r2SCAN run on Zr₂IrCu (Pmc2₁) finished: volume = 18.1 Å³/atom
r2SCAN run on Rh2FeSn (I4/mmm) finished: volume = 15.0 Å³/atom
HSE06 run on perovskite KMgF3 (Pm-3m) finished: volume = 12.9 Å³/atom; vs measured: volume 12.70 Å³/atom (diffraction)
r2SCAN run on LiLa4CoO8 (Cmmm) finished: volume = 12.8 Å³/atom
r²SCAN+rVV10 run on β-PtO2 (Pnnm) finished: volume = 10.6 Å³/atom
r²SCAN+U run on NaFeF3 (Pnma) finished: volume = 12.1 Å³/atom; vs measured: NaFeF3 (Cmcm): volume 11.95 Å³/atom (300 K, diffraction)
HSE06 run on MnSc2O4 (Fd-3m) finished: volume = 12.3 Å³/atom
r2SCAN run on SmMnSi2 (Cmcm) finished: volume = 17.9 Å³/atom
r²SCAN+rVV10 run on Ta₂TeSe₂ (P2₁/m) finished: volume = 21.5 Å³/atom
r2SCAN run on AuZnAl (F4̄3m) finished: volume = 18.1 Å³/atom
r2SCAN run on LaHf₃N₄ (R3̄m) finished: volume = 12.9 Å³/atom
r²SCAN+rVV10 run on Ca₂AuP (R3̄m) finished: volume = 26.1 Å³/atom